First-principles data

- rock-salt AlP (Fm-3m): GFN1-xTB (tight binding) volume 17.4 A^3/atom
- ordered PbGe0.5Sn0.5 (P3m1): PET-OMAD-S (machine-learned potential) volume 34.8 A^3/atom
- Ta2SnSiC4 (P3m1), 3 + 3 superlattice: PET-MAD-S 1.6 (machine-learned potential) volume 13.7 A^3/atom
- CoRhNi2Cu2 (P3m1), 2 + 2 superlattice: PBEsol volume 11.4 A^3/atom
- tetragonal WO3 (P4/nmm): LDA volume 13.6 A^3/atom [observed: volume = 13.83 Å³/atom (diffraction)]
- CoNiSi2Ge2 (R-3m), 4 + 4 superlattice: PBEsol volume 13.7 A^3/atom
- ordered Al0.5Ga0.5N (P3m1), (1+1) SL: PBE volume 11.2 A^3/atom
- ordered Hf0.25Zr0.25Ti0.5Ge (Pmm2), (2+2) SL: LDA volume 16.7 A^3/atom
- ordered Hf0.5Zr0.5VRe (Pmma), (2+2) SL: PET-OMAD-S (machine-learned potential) volume 16.4 A^3/atom
- Ta6SnSb (F4132), (2+2) SL: PET-OMAD-S (machine-learned potential) volume 18.0 A^3/atom
- Ta3Nb3Sb2 (R32), 1 + 1 superlattice: PBE volume 18.5 A^3/atom
- zinc-blende MgO: rigid-ion Morse (force field) volume 12.1 A^3/atom [observed: MgO (Fm-3m): volume = 9.35 Å³/atom (300 K, diffraction)]
- ordered Ba0.5Sr0.5ZrO3 (P4/mmm): SevenNet-l3i5 (machine-learned potential) volume 15.1 A^3/atom
- InSn (P3m1), (2+2) SL: MACE-MPA-0 (machine-learned potential) volume 27.6 A^3/atom
- ordered Cd0.5Zn0.5S (P3m1): Stillinger-Weber (force field) volume 22.2 A^3/atom
- NaAgTe (P4/nmm): SevenNet-0 (machine-learned potential) volume 26.5 A^3/atom
- ordered Al0.5Ga0.5As (P3m1), (4+4) SL: PBEsol (remark: doubtful) volume 22.8 A^3/atom
- GaAlNAs (P3m1): MACE-MPA-0 (machine-learned potential) volume 16.7 A^3/atom
- ordered NbMo0.5W0.5SSe3 (Pmm2), (1+1) SL: GFN1-xTB (tight binding) volume 17.9 A^3/atom
- Hf2Ti2CN (P2), (2+2) SL: MACE-MPA-0 (machine-learned potential) volume 14.4 A^3/atom
- Li2BiSbS4 (P4/mmm), 1 + 1 superlattice: r²SCAN volume 20.7 A^3/atom
- GaBIn2P4 (P-4m2), (1+1) SL: MS2 volume 20.4 A^3/atom
- Ge2SiCAs4O2 (P1), (1+1) SL: MACE-MPA-0 (machine-learned potential) volume 19.9 A^3/atom
- CaMg2Sb2 (P-3m1): WC volume 27.8 A^3/atom [observed: volume = 28.51 Å³/atom (diffraction)]
- ScInGaAlO6 (R3), 1 + 1 superlattice: WC volume 10.5 A^3/atom
- TaVNb2N4 (Pmm2), (2+2) SL: PET-OMat-S (machine-learned potential) volume 10.5 A^3/atom
- InAlO3 (P63/mmc): MACE-MPA-0 (machine-learned potential) volume 11.2 A^3/atom
- PdCuSnBi (P3m1): r²SCAN volume 20.8 A^3/atom
- ordered Hf0.25Ti0.25Zr0.5N (Pmm2), (2+2) SL: MACE-MPA-0 (machine-learned potential) volume 11.4 A^3/atom
- AlInGa2SbAs3 (R3m), 1 + 1 superlattice: PBE volume 26.7 A^3/atom
- Pb2SSe (P4/nmm): SevenNet-l3i5 (machine-learned potential) volume 28.6 A^3/atom
- TiSnO4 (P-421m), (2+2) SL: r²SCAN volume 11.3 A^3/atom